First-principles data

ZrI3 [Pmmn, no. 59] by HSEsol => volume 39.4 Å³ per atom [experiment: ZrI3 (P63/mcm): volume = 37.78 Å³/atom (diffraction)]
KV2O4(IO3)3 [Ima2, no. 46] by LAK => volume 15.6 Å³ per atom [experiment: volume = 15.30 Å³/atom (293 K, diffraction)]
EuIrGe3 [I4mm, no. 107] by r2SCAN+D3 => volume 19.4 Å³ per atom
K2AgVS4 [Fddd, no. 70] by r2SCANh => volume 26.3 Å³ per atom [experiment: volume = 26.18 Å³/atom (diffraction)]
C14 Laves phase TiCr2 by optB86b-vdW => volume 13.2 Å³ per atom [experiment: volume = 14.05 Å³/atom (diffraction)]
cubic KNbO3 by optB86b-vdW => volume 12.8 Å³ per atom [experiment: KNbO3 (P4mm): volume = 12.98 Å³/atom (diffraction)]
tetragonal WSi2 by HSEsol => volume 13.2 Å³ per atom [experiment: volume = 13.48 Å³/atom (diffraction)]
C15 YAl2 by optB86b-vdW => volume 20.1 Å³ per atom
La2O2(SO4) [C2/c, no. 15] by MS2 => volume 13.6 Å³ per atom
AlBr3 [P21/c, no. 14] by B3LYP (remark: it relaxed far from the starting structure) => volume 119.3 Å³ per atom [experiment: volume = 33.86 Å³/atom (diffraction)]
K2Si2O5 [Cc, no. 9] by AM05 => volume 15.8 Å³ per atom [experiment: volume = 15.15 Å³/atom (150 K, diffraction)]
NaB15 [Imma] by optB88-vdW => volume 7.9 Å³ per atom [experiment: volume = 7.92 Å³/atom (diffraction)]
c-Zr3N4 [I-43d] by r2SCAN+D3 => volume 11.0 Å³ per atom [experiment: volume = 10.94 Å³/atom (diffraction)]
YbP [Fm-3m] by vdW-DF-cx => volume 21.3 Å³ per atom [experiment: volume = 21.39 Å³/atom (diffraction)]
ErBiW2O9 [Pnma, no. 62] by optB86b-vdW => volume 13.7 Å³ per atom [experiment: volume = 13.79 Å³/atom (293 K, diffraction)]
AgNbO3 [Pbcm] by PBEsol => volume 12.0 Å³ per atom [experiment: volume = 12.15 Å³/atom (292 K, diffraction)]